DFT results

PET-OMAD-S (machine-learned potential) gives HfTi2B6 [R-3m] a volume per atom of 8.9 Å³ per atom. RPBE gives beta-cristobalite SiO2 [#122] a volume per atom of 14.7 Å³ per atom. Experimentally, SiO2 (P3121) has a volume of 12.56 Å³/atom (diffraction).